* (110)-oriented PbGe surface (space group #216), film 6.8 angstroms in thickness: r2SCAN average DOS within approximately ±0.2 eV of the Fermi level 0.376 states/eV per atom
* ZrSnS4 (space group #10): PET-OMat-S+D3(BJ) (machine-learned potential) mean atomic volume 22.3 Å³/atom
* SrCu2O3 (space group Pmmn), (100) surface, 3.9 Å film: AM05 workfunction 4.25 eV
* (11-20)-oriented ordered GaP0.5Sb0.5 surface (space group #160), film 8.3 angstroms in thickness: r2SCAN+D3(BJ)-ATM E_vac − E_VBM 5.07 eV
* As2Se3 (space group #14), 2D slab, thickness 1 layer: PBE+D3(BJ) calculated direct gap Eg,dir 1.652 eV [experimental value: bulk As2Se3 (phase not stated): smallest direct gap 2.0 eV (single crystal, 300 K, optical absorption)]
* wurtzite GaAs (space group P63mc), (11-20) surface, 10.1 Å film: HSE06@PBE E_vac − E_VBM 5.46 eV [experimental value: GaAs (F-43m): ionisation energy 5.47 eV (vacuum-cleaved surface)]
* InGaAlAs3 (space group #44): PBE Voigt–Reuss–Hill shear modulus 34.03 GPa, modulus of elasticity (Hill average) 85.45 GPa
* (110)-oriented zinc-blende CdO surface, film 7.2 angstroms in thickness: PBE+D3 conduction band minimum below the vacuum level 4.93 eV
* Pt2Pd2Al3Zn (space group #42): SevenNet-0 (machine-learned potential) (remark: doubtful) formation energy -0.86 eV per atom
* In5N4As (space group Imm2), (100) surface, 5.5 Å film: PBE E_vac − E_VBM 4.93 eV
* (010)-oriented MgIn2Sb surface (space group #8), film 8.2 angstroms in thickness: PBEsol specific surface energy 0.41 J m⁻²
* (11-20)-oriented Rb2PdC2 surface (space group #164), film 10.9 angstroms in thickness: HSE06 calculated energy band gap 1.71 eV [experimental value: Rb2PdC2 (P-3m1): optical gap 2.77 eV (at the absorption edge's inflection point, at an unstated temperature, by diffuse reflectance, on a powder)]
* ordered Si0.5Ge0.125Sn0.375 (space group #25): GFN1-xTB (tight binding) mean atomic volume 25.7 Å³/atom
* Co6Pd (space group C2/m): PBEsol cell parameter a 7.907 Å, b-axis lattice constant 3.535 Å, unit-cell edge length c 5.591 Å, calculated density 9.871 g/cc, nearest-neighbor distance averaged over all atoms 2.415 Å, angle between the a and c axes of the conventional cell 98.00 degrees
* NiPd, film with its surfaces parallel to the (110) planes, parent-cubic {100} orientation, thickness of about 8 Å, with replacement of the outermost nickel by gold: r2SCAN workfunction 5.20 eV
* TiB (space group Pnma), Hf substituting for Ti, 25% Hf: optB88-vdW average DOS within approximately ±0.4 eV of the Fermi level 0.542 states/eV per atom
* HfNbC2 (space group Pmmn), (010) surface, 9.1 Å film: WC (remark: doubtful: it includes the strain energy of another functional's geometry) specific surface energy 1.83 J m⁻²
* (11-20)-oriented Co2NiSi6 surface (space group #164), film 3.8 angstroms in thickness: r2SCAN+rVV10 average DOS within approximately ±0.2 eV of the Fermi level 0.476 states/eV per atom
* (100)-oriented ordered Ta0.5Nb0.5Sb surface (space group #44), film 7.3 angstroms in thickness: PBEsol N(EF) 0.689 states/eV per atom
* Li8P2BrCl (space group #10), neutral P vacancy (V_{P}) (site 2 of 2), supercell size: 24 atoms: WC (remark: doubtful) total spin magnetic moment of the cell 0.185 μ_B, maximum site-projected spin moment 0.005 μ_B
* corundum-type Ti2O3 (space group #167): r2SCAN average DOS within approximately ±0.4 eV of the Fermi level 0.440 states/eV per atom
* (100)-oriented VWMoSi6 surface (space group #42), film 6.7 angstroms in thickness: PBEsol average DOS within approximately ±0.2 eV of the Fermi level 0.869 states/eV per atom
* (010)-oriented Sc2InAlN4 surface (space group #12), film 4.8 angstroms in thickness: PBE conduction band minimum below the vacuum level 3.56 eV
* InAlO3 (space group C2/m), neutral O vacancy (site 1 of 3), 30-atom cell, from the pure elements: MACE-MPA-0 (machine-learned potential) formation energy E_f 5.29 eV
* Bi2Te2S (space group #166), 2D slab, number of layers: 2: r2SCAN+rVV10 E_vac − E_VBM 5.28 eV
* Hg3S2Te (space group #156), In-for-Hg substitution (In_{Hg}) (next to 3 S and 1 Te), 1 of 12 replaced: r2SCAN cell parameter a 4.362 Å, unit-cell edge length c 10.68 Å, mean distance between the dopant and its 4 nearest neighbours 2.620 Å, volume change per atom 0.937 %
* (010)-oriented ordered MgS0.5Te0.5 surface (space group #8), film 10.8 angstroms in thickness: PW91 (remark: doubtful: it includes the strain energy of another functional's geometry) specific surface energy 0.37 J m⁻²
* SnSi2CGe2 (space group P3m1), neutral H interstitial, under -2% of biaxial strain in the (0001) plane (on the ordered crystal's own axes), 54-atom cell: PBEsol maximum host-atom displacement Δr_max 0.917 Å
* (11-20)-oriented Al4C2Si surface (space group #166), film 8.9 angstroms in thickness: vdW-DF-cx average DOS within approximately ±0.2 eV of the Fermi level 0.074 states/eV per atom
* (001)-oriented rutile TiO2 surface (space group #136), film 8.8 angstroms in thickness: LDA conduction band minimum below the vacuum level 4.15 eV [experimental value: TiO2 (rutile, P42/mnm): electron affinity 4 eV]
* TiSnS3Se (space group P3m1), neutral Ti-on-Sn antisite, under +1.6% of biaxial strain in the (0001) plane, 24-atom cell, from the pure elements: LDA (remark: doubtful: it includes the strain energy of another functional's geometry) formation energy E_f -2.32 eV
* willemite-II Si3N4 (space group #220): PBEsol cell parameter a 6.455 Å, calculated density 3.465 g/cc, nearest-neighbor distance averaged over all atoms 1.747 Å, average bond length from Si to its 4 closest atoms 1.747 Å [experimental value: Si3N4 (P63/m): density 3.2 g/cm³ (ceramic, hot-pressed, >95% Si3N4)]